DFT results

Crystal & Symmetry & Case & Theory & Remark & Result & experiment \\
\hline
FeB-type HfSi & Pnma & - & r²SCAN & - & volume 16.9 Å³/atom & volume = 16.97 Å³/atom (diffraction) \\
B-Ta2O5 & C2/c & at 3 GPa & SOGGA & - & theoretical smallest direct gap 3.405 eV & Ta2O5 (Amm2) at ambient pressure: band gap = 4.0 eV (powder, diffuse reflectance) \\
HgZn$_{3}$Se$_{3}$Te & P3m1 & - & M06-SX & - & theoretical band gap 0.34 eV & - \\
Ca$_{2}$TiSnO$_{6}$ & Fm$\bar{3}$m & - & DFT-LDA & - & volume 11.8 Å³/atom & - \\
BaCaGe4O10 & P1 & - & r²SCAN & - & density 5.402 g/cm³; mean distance to the nearest neighbour 1.867 Å; lattice constant a 5.583 Å; lattice constant b 5.628 Å; lattice constant c 6.979 Å; mean distance from Ca to its 8 nearest neighbours 2.520 Å & - \\
Cd3BeS2Se2 & R3m & - & HSE & - & density 4.880 g/cm³; mean distance to the nearest neighbour 2.405 Å; lattice constant a 4.069 Å; lattice constant c 40.46 Å; mean distance from the Be site to its 4 nearest neighbours 2.342 Å & - \\
PrRuSi & P4/nmm & on the lattice of PrCoSi & r²SCAN & 4f moments left out & net moment 0.00 μB/atom & - \\
KNaCuAs & Ama2 & - & r²SCAN & - & mean electron mass 0.53 m_e & - \\
GaAl$_{3}$P$_{3}$As & Pmm2 & - & GFN1-xTB (tight binding) & - & volume 21.7 Å³/atom & - \\
Mg$_{4}$ZnS$_{5}$ & R3m & - & optB88-vdW & - & mean electron mass 0.24 m_e & - \\
Ti$_{2}$Co$_{2}$Cu & Immm & in the Ti$_{2}$Co$_{2}$Al lattice & GGA-PBEsol & - & density of states within about 0.2 eV of the Fermi level 1.091 states/eV per atom & - \\
RbSnAs & P3m1 & - & GGA-PBEsol & - & mean lattice thermal conductivity at 300 K 2.212 W/(m K); lattice thermal conductivity across the c axis at 300 K 2.460 W/(m K); lattice thermal conductivity along the c axis at 300 K 1.717 W/(m K); mean lattice thermal conductivity at 300 K with a single isotope of each element 2.231 W/(m K) & - \\
NaTbO$_{2}$ & I4$_{1}$/amd & ε$_{biax}$ = +0.5% in the (001) plane & LDA (VWN) & - & net moment 1.50 μB/atom & - \\
Hf$_{4}$SnS$_{6}$Se$_{4}$ & P3m1 & - & rVV10 & - & mean electron mass 0.58 m_e & - \\
Na8Se3S & Pm-3m & - & PET-OMat-S (machine-learned potential) & - & transverse speed of sound in a polycrystal 2.328 km/s; elastic Debye temperature 260.1 K & - \\
Ta$_{3}$NbRe$_{2}$ & P4/mmm & - & DFT-LDA & - & density of states within about 0.2 eV of the Fermi level 0.403 states/eV per atom & - \\
RbMg$_{4}$Sb$_{3}$ & P4/mmm & at 8 GPa & HSE & - & lattice constant a 4.452 Å; lattice constant c 10.28 Å; density 4.467 g/cm³; mean distance to the nearest neighbour 2.853 Å; shortest distance from Sb to its first shell of neighbours 2.726 Å; longest distance from Sb to its first shell of neighbours 2.836 Å & - \\
Fr2CuAgTiS4 & C222 & -1% uniaxial strain along [010] & PET-MAD-S 1.6+D3(BJ) (machine-learned potential) & - & volume 27.0 Å³/atom & - \\
BeCd$_{3}$Se$_{4}$ & P$\bar{4}$3m & - & GGA-PBEsol & - & volume 24.8 Å³/atom & - \\
LaHCl$_{2}$ & P6$_{3}$/mmc & - & optB88-vdW & without LO-TO splitting & top optical phonon 1085 cm-1 & - \\
MoFe$_{3}$Si$_{2}$ & P4/mmm & - & HSE & - & energy of formation 0.24 eV/atom & - \\
La2AlSi2 & Immm & on the lattice of La2InSi2 & r2SCAN+rVV10 & - & density of states within about 0.2 eV of the Fermi level 0.667 states/eV per atom & - \\
Li2CaI4 & C2/m & - & GGA-PBEsol & - & lowest optical phonon at the zone centre (negative if imaginary) 32.55 cm⁻¹; mean electronic relative permittivity 3.607; long-wavelength refractive index (mean over directions) 1.899 & - \\
FeCo$_{2}$Mg$_{4}$ & I4/mmm & - & r²SCAN & doubtful: it relaxed to a cell whose proportions differ from the given one's by over 8% & bulk modulus 64 GPa & - \\